Computed values

Formula & Symmetry & System & experiment & Theory & Remark & Result \\
\hline
monoclinic AuAsO₂ & #11 & -0.8% (001) biaxial strain & - & DD-RSH-CAM & - & computed smallest direct gap 3.166 eV \\
rhombohedral scandium(III) sulfide & #167 & - & Sc2S3 (Fddd): band gap 2.8 eV & EV93 & - & computed smallest direct gap 2.005 eV \\
MgCd3SeTe3 & R3m & - & - & DFT (r2SCAN) & - & computed smallest direct gap 1.323 eV \\
indium phosphide & - & sheared by +3.6% between the [001] and [110] axes & unstrained InP (F-43m): band gap 1.35 eV (300 K) & HSEsol & - & computed smallest direct gap 1.311 eV; energy relative to the unstrained cell 4.918 meV/atom; shear stress 1.747 GPa \\
tetragonal Cs₂NaAuO & #123 & - & - & TPSS & - & computed smallest direct gap 0.778 eV \\
TaBiO5 & C2/c & - & - & DFT (r2SCAN) & - & computed smallest direct gap 1.676 eV \\
MoSnS2Te2 & C2 & - & - & B3LYP & - & computed smallest direct gap 1.651 eV \\
GaAsSSe3 & P1 & - & - & DFT (PBEsol) & - & computed smallest direct gap 1.161 eV \\
hexagonal SiSn & #186 & -1% (0001) biaxial strain & - & r2SCANh & - & computed smallest direct gap 1.288 eV; energy relative to the unstrained cell 2.705 meV/atom; mean in-plane stress, positive in tension -1.629 GPa \\
tetragonal MgScNO & #123 & -2.4% [001] uniaxial strain & - & DD-RSH-CAM & - & computed smallest direct gap 2.392 eV \\
cubic SrCaSc₄O₈ & #216 & +2.25% (110) biaxial strain & - & r2SCANh & - & computed smallest direct gap 5.310 eV \\
triclinic GaPO₂S₂ & #1 & - & - & DD-RSH-CAM & - & computed smallest direct gap 5.934 eV \\
ScSnSbTe4 & R3m & -1% uniaxial strain along [0001] & - & optB88-vdW & - & computed smallest direct gap 0.487 eV \\
orthorhombic BaSr₃H₄N₄ & #44 & - & - & hybrid DFT (HSE06) & - & computed smallest direct gap 2.371 eV \\
monoclinic Sr₄GeTeI₂ & #10 & - & - & TM & doubtful: the gap is so narrow that the bands may be crossed or inverted & computed smallest direct gap 0.054 eV \\
delafossite CuInO2 & R-3m & +2.4% shear strain between [0001] and [1-100] & - & DFT (PBEsol) & - & computed smallest direct gap 0.699 eV \\
trigonal InAl₂N₃ & #156 & pressure: 3 GPa & - & DFT (r2SCAN) & - & computed smallest direct gap 1.633 eV \\
1T-hafnium diselenide & #164 & +1% axial strain along [0001] at fixed cross-section & unstrained HfSe2 (1T, P-3m1): smallest direct gap 2.02 eV (reflectivity) & r2SCAN+D3(BJ) & - & computed smallest direct gap 1.790 eV \\
rhombohedral InGa₅AlSb₇ & #160 & - & - & hybrid DFT (HSE06) & - & computed smallest direct gap 0.588 eV \\
stannite Cu2HgGeTe4 & I-42m & - & - & hybrid DFT (HSE06) & - & computed smallest direct gap 0.379 eV \\
AgZnSbO4 & I-4 & - & - & DFT (PBEsol) & - & computed smallest direct gap 0.504 eV \\
Pt2Se2ClF3 & P1 & on the lattice of Pt2Te2ClF3 & - & DD-r2SCANH & - & computed smallest direct gap 2.968 eV \\
orthorhombic zinc germanate & #74 & in the Zn₂ZrO₄ lattice & unstrained Zn2GeO4 (R-3): band gap 4.68 eV & hybrid DFT (HSE06) & - & computed smallest direct gap 2.643 eV \\
orthorhombic Sn₄Ge₃Si₃ & #44 & - & - & hybrid DFT (HSE06) & doubtful & computed smallest direct gap 0.320 eV \\
trigonal CsKAg₂Te₂ & #164 & in the CsKNa₂Te₂ lattice & - & PBEsol+D3(BJ) & - & computed smallest direct gap 0.622 eV \\
orthorhombic TlPS₃ & #71 & in the CsPS₃ lattice & - & hybrid DFT (HSE06) & - & computed smallest direct gap 2.972 eV \\
2H-tungsten diselenide & #194 & +1% axial strain along [112̄0] at fixed cross-section & unstrained WSe2 (P63/mmc): smallest direct gap 1.69 eV (0 K, reflectance of the A exciton) & HSE06+D3(BJ) & - & computed smallest direct gap 1.872 eV \\
orthorhombic RbYLuF₇ & #38 & in the CsYLuF₇ lattice & - & DFT (r2SCAN) & - & computed smallest direct gap 6.860 eV \\
rhombohedral bismuth ferrite & #161 & -3% (0001) biaxial strain, out-of-plane dimension fixed & - & LAK & - & computed smallest direct gap 2.276 eV \\
rhombohedral Pb₅S₄Se & #160 & - & - & revPBE0 & - & computed smallest direct gap 3.301 eV \\
rhombohedral CdPb₃S₄ & #160 & pressure: 0.5 GPa & - & DFT (r2SCAN) & - & computed smallest direct gap 1.627 eV \\
hexagonal Sr₃InPO₃ & #194 & - & - & optB86b-vdW & doubtful: the gap is so narrow that the bands may be crossed or inverted & computed smallest direct gap 0.054 eV \\